At the DFT (PBE) level, an ultrathin sheet of BN (biaxial in-plane strain ε = +0.75%) shows an energy relative to the unstrained cell of 2.858 meV/atom and a mean in-plane stress, positive in tension of 2.572 N/m.

According to r2SCAN+rVV10, Bi2RuFeO6 (C2/m) (at 4.5 GPa) has a density of states within about 0.2 eV of the Fermi level of 0.306 states/eV per atom, a spin polarisation near the Fermi level of -83.23 % and a largest spin moment on one atom of 3.985 μB.

According to PBEsol+U, ScZnTl (P63/mmc) has a density of states within about 0.2 eV of the Fermi level of 0.718 states/eV per atom.

According to DFT (PBE), TiMoC (P3m1) (+0.5% uniaxial strain along [0001]) has a density of states within about 0.2 eV of the Fermi level of 0.605 states/eV per atom, a mean Fermi velocity of 1.980 10⁵ m/s, an energy relative to the unstrained cell of 0.198 meV/atom and a uniaxial stress, positive in tension of 1.708 GPa.

According to optB88-vdW, TlAlSSe (R3m) (+2.25% biaxial strain in the (0001) plane) has an energy relative to the unstrained cell of 8.033 meV/atom and a mean in-plane stress, positive in tension of 2.369 GPa.

At the DFT (PBE) level, ZrHg$_3$ (Pm$\bar{3}$m) shows a bulk modulus of 84 GPa.

At the PBE+D3(BJ) level, 1T-NbTe2 (P-3m1) (+1.12% shear strain between [1-100] and [0001]) shows a lowest optical phonon at the zone centre (negative if imaginary) of 111.5 cm⁻¹.

According to DFT (PBEsol), Sr2HfTiO6 (P4/mmm) has a lattice constant a of 5.640 Å, a lattice constant c of 4.019 Å, a density of 6.464 g/cm³, a mean distance to the nearest neighbour of 2.137 Å, a shortest distance from Ti to its first shell of neighbours of 1.941 Å and a longest distance from Ti to its first shell of neighbours of 2.009 Å.

At the r2SCAN meta-GGA level, CdCo$_3$O$_4$ (R$\bar{3}$c) shows a largest spin moment on one atom of 2.350 μB.

According to MACE-MPA-0 (machine-learned potential), Mg2HfTiO6 (Fm-3m) has a volume of 12.4 Å³ per atom.

According to WC, Co$_3$Ru$_2$PtSi$_3$ (Amm2) has a density of states within about 0.2 eV of the Fermi level of 0.988 states/eV per atom, a spin polarisation near the Fermi level of -47.95 % and a largest spin moment on one atom of 1.315 μB.

At the SevenNet-0 (machine-learned potential) level, ScAlN2 (P3m1) shows an elastic constant C44 of 56.55 GPa, a Poisson's ratio (Hill average) of 0.326, a longitudinal speed of sound in a polycrystal of 8.663 km/s, a transverse speed of sound in a polycrystal of 4.404 km/s and an elastic Debye temperature of 633.1 K.

At the DFT-LDA level, ZrPtSi (F-43m) (-0.5% biaxial strain in the (001) plane) shows a volume of 18.3 Å³ per atom. When unstrained ZrPtSi (Pnma) is measured, the volume is 16.17 Å³/atom (295 K, diffraction).

According to DFT (PBE), magnetite (Fe$_3$O$_4$) (Fd$\bar{3}$m) (under uniaxial strain of -1.2% in the [111] direction) (remark: not the ground state) has a calculated band gap of 0.00 eV.

At the DFT (PBE) level, an ultrathin sheet of AlPN$_2$ (biaxial in-plane strain ε = +1.6%) shows a mean distance to the nearest neighbour of 1.740 Å, a height between the outermost atoms of 3.525 Å, a shortest distance from P to its first shell of neighbours of 1.659 Å and a longest distance from P to its first shell of neighbours of 1.797 Å.

According to MACE-MPA-0 (machine-learned potential), L12 FePt$_3$ (Pm$\bar{3}$m) (remark: not the ground state) has a volume of 15.0 Å³ per atom. Measurements on it find a volume of 14.42 Å³/atom (diffraction).

According to PET-OMat-S (machine-learned potential), Fe$_5$Si$_3$ (P6$_3$/mcm) (-2.4% biaxial strain parallel to (0001)) has a volume of 10.9 Å³ per atom. Experimentally, unstrained Fe5Si3 (P63/mcm) has a volume of 11.58 Å³/atom (diffraction).

According to DFT (PBEsol), Ti$_2$MoCo (P4/mmm) (remark: doubtful) has a magnetic moment of 0.04 μB per atom.

According to B3LYP, tetragonal PbTiO3 (P4mm) (+1.5% uniaxial strain along [110]) has a calculated smallest direct gap of 4.478 eV.

According to DFT (PBEsol), an ultrathin sheet of ordered Sn$_{0.5}$Ge$_{0.5}$S (remark: doubtful) has an ionization energy of 4.44 eV.

At the SevenNet-l3i5+D3(BJ) (machine-learned potential) level, Sn4S7Se (Pm) (-3% uniaxial strain along [100]) shows a volume of 23.1 Å³ per atom.

At the DFT (PBE) level, Pb$_2$TiSnO$_6$ (P4/mmm) shows a formation energy of -1.82 eV per atom.

According to SCAN, MoCo$_4$Ni$_3$ (P$\bar{4}$m2) has a magnetic moment of 0.84 μB per atom.

At the PET-OMAD-S (machine-learned potential) level, 2H-Si$_{0.5}$Ge$_{0.5}$ shows a transverse speed of sound in a polycrystal of 3.457 km/s and an elastic Debye temperature of 412.7 K.

According to GLLB-SC, HfPtS2Se2 (P3m1) (remark: doubtful: the result may have an error that comes from the set-up or the analysis) has an electron effective mass of 0.60 electron masses.

At the PBE+U level, ordered Mg$_{0.25}$Zn$_{0.75}$O (Pmm2) (under uniaxial strain of -0.8% in the [100] direction) (remark: doubtful) shows a hole mass (harmonic mean over directions) of 0.732 m_e.

According to DFT (PBE), ordered ZnS$_{0.5}$Se$_{0.5}$ (P$\bar{4}$m2) (+1% biaxial strain parallel to (001)) (remark: without LO-TO splitting) has a highest zone-center phonon of 266 cm⁻¹.

At the MACE-MPA-0 (machine-learned potential) level, LiPt (Pm$\bar{3}$m) shows a volume of 12.9 Å³ per atom. As measured, LiPt (P-6m2) has a volume of 13.62 Å³/atom (diffraction).

At the GW (G0W0 from PBE) level, ordered In$_{0.4}$Al$_{0.6}$As (R3m) (+3% biaxial strain parallel to (0001)) shows a calculated smallest direct gap of 1.311 eV.

At the DFT (PBE) level, TaP (P$\bar{6}$m2) (-2.25% (11$\bar{2}$0) biaxial strain, out-of-plane dimension fixed) shows a density of states within about 0.2 eV of the Fermi level of 0.149 states/eV per atom, an energy relative to the unstrained cell of 27.21 meV/atom and a mean in-plane stress, positive in tension of -12.76 GPa.

At the r2SCAN meta-GGA level, Bi$_2$FeAlO$_6$ (R$\bar{3}$) shows a magnetic moment of 0.50 μB per atom.

According to DFT (PBE), cubic perovskite KMgF$_3$ (Pm$\bar{3}$m) (+1% biaxial strain parallel to (110)) has an energy relative to the unstrained cell of 0.787 meV/atom and a mean in-plane stress, positive in tension of 1.361 GPa.